Calculated properties

Crystal; Symmetry; System; Theory; Remark; Result; observed
HfO₈Ti₃; #65; Nb at the Ti position (site 1 of 2), 1 out of 6; WC; doubtful: the moment doesn't fit the electron count, so bands are partly filled on this k-mesh; "net spin moment of the cell 0.857 μB; largest spin moment on one atom 0.172 μB"; -
MnP; Pnma; -; r2SCAN; -; net moment 0.77 μB per atom; saturation moment per atom 0.6 μB
fluorite-type CoSi₂; -; neutral Si-on-Co antisite, 24-site supercell, μ_Si at the Si-rich limit; PBE; -; defect formation energy 0.86 eV; -
HfO₆Pb₂Sn; #38; N at the O position (site 5 of 5), x_N = 8.33%; PBE; -; "calculated widest gap near the Fermi level 1.327 eV; calculated gap between filled and empty levels 0.023 eV"; -
Al₃Cu₂Ir; #65; (010) surface, 18.8 Å thick film; PBEsol; -; surface energy 1.39 J/m²; -
HT-CoLiO₂; -; Zn at the Co position, 1 out of 7; r2SCANh; -; "calculated widest gap near the Fermi level 2.658 eV; calculated gap between filled and empty levels 0.000 eV; net spin moment of the cell 1 μB; largest spin moment on one atom 0.117 μB"; -
Mg6SeSTe4; C2/m; neutral Te vacancy (site 2 of 2), 36-atom cell, from the pure elements; PBEsol; -; defect formation energy 2.80 eV; -
fcc La; -; Li at a substitutional site, 1 out of 27; r2SCAN; doubtful: the cells may differ in a second way, such as a distortion that only some of them made, so their differences needn't come from the stated change; substitution energy 0.16 eV; -
Au₂Cu₃; #12; -; PW91; doubtful: it includes the strain energy of another functional's geometry; energy of formation 0.01 eV per atom; -
MgGeAs2; I-42d; (110) surface, 6.3 Å film; PBEsol; -; "mean distance to the nearest neighbour 2.448 Å; distance between the film's outermost nuclei 4.972 Å; shortest distance between two atoms 2.319 Å"; -
orthorhombic PtSi; -; -; PBEsol; -; "lattice constant a 5.580 Å; lattice constant b 3.603 Å; lattice constant c 5.925 Å; density 12.44 g/cm³; mean distance to the nearest neighbour 2.423 Å; shortest distance between two atoms 2.423 Å"; a = 5.577, b = 3.587, c = 5.916 Å (diffraction, on the paper's own axes), density 12.47 g/cm³ (orthorhombic)
NbO₈TaY₂; #5; neutral O self-interstitial, calculated in a cell of 24 atoms; PBEsol; -; largest shift of a host atom 0.581 Å; -